Calculated properties

compound & space group & system & functional & remark & calculated band gap [eV] & measured \\
\hline
Bi2Se2Te & - & freestanding sheet, parallel-stacked bilayer, Se on top of Te & vdW-DF-cx & - & 0.75 & - \\
PtSSe & - & sheet, two layers, parallel, S over S & hybrid DFT (HSE06) & - & 0.93 & - \\
La2AlGaO6 & P4/mmm & 1 + 1 superlattice & GW (G₀W₀@PBE) & - & 4.72 & - \\
ordered Hf0.5Ti0.5W0.5Mo0.5Si2 & Pmm2 & superlattice with a 1 + 1 repeat & DFT-PBEsol & - & 0.00 & - \\
rock-salt calcium selenide & Fm-3m & - & DFT (LDA) & - & 1.83 & band gap 3.85 eV (NaCl structure, 2 K, indirect, X-Gamma) \\
CdPb3Te4 & C2/m & - & DFT (r2SCAN) & - & 0.59 & - \\
Al2In2PNSb2 & P3m1 & superlattice with a 1 + 1 repeat & DFT (LDA) & - & 0.00 & - \\
CdCl2 & - & sheet, two layers, parallel, Cl over Cd & SCAN & - & 4.33 & - \\
GeBiSbS4 & - & freestanding sheet, bilayer, parallel stacking, S over S & HSE03 & doubtful: the step to a band edge, which was taken from another method's bands, may not hold here & 0.00 & - \\
In6AsPSb4 & P3m1 & 1 + 1 superlattice & hybrid DFT (HSE06) & - & 0.00 & - \\
PtPdGeSi & Pmc21 & superlattice with a 1 + 1 repeat & TPSS & - & 0.00 & - \\
CoNi3Fe3Mn & Amm2 & superlattice with a 1 + 1 repeat & DFT-PBEsol & - & 0.00 & - \\
ordered GaTe0.5Se0.5 & - & freestanding sheet & HSE06@PBE & - & 1.93 & - \\
MoTe2 (molybdenum ditelluride) & - & freestanding sheet, 2L, θ = 180°, Te-over-hollow registry & LDA (VWN) & - & 1.08 & - \\
ordered Ba0.5Sr0.5HfO3 & Fm-3m & - & DFT-PBE & - & 3.67 & - \\
HfSi2C3 & P63mc & - & hybrid DFT (HSE06) & - & 1.73 & - \\
ordered Sn0.5Ge0.5Se0.25S0.25Te0.5 & Pm & superlattice with a 1 + 1 repeat & DFT (LDA) & - & 0.35 & - \\
WTaSe4 & P-6m2 & - & DFT-PBE & - & 0.00 & - \\
HfScV2Al4Sb4 & C222 & 2 + 2 superlattice & DFT-PBE & - & 0.00 & - \\
HfTiGe2Si2 & F222 & 1 + 1 superlattice & LAK & - & 0.00 & - \\
ferroelectric lithium niobate & - & - & HSE06@PBE & - & 5.45 & band gap 3.97 eV (optical absorption edge) \\
KTaO3 (potassium tantalate) & Amm2 & - & HSE06@PBE & - & 3.93 & KTaO3 (Pm-3m): band gap 3.6 eV (powder, diffuse reflectance absorption spectroscopy) \\
Bi2Te3 (bismuth telluride) & - & freestanding sheet, untwisted bilayer, Te over a subsurface Te site of the other layer & DFT (LDA) & - & 0.50 & - \\
LiGaS2 (lithium thiogallate) & P-3m1 & - & DFT-PBE & - & 1.46 & LiGaS2 (orthorhombic Pna21): band gap 4.15 eV (single crystal, optical absorption) \\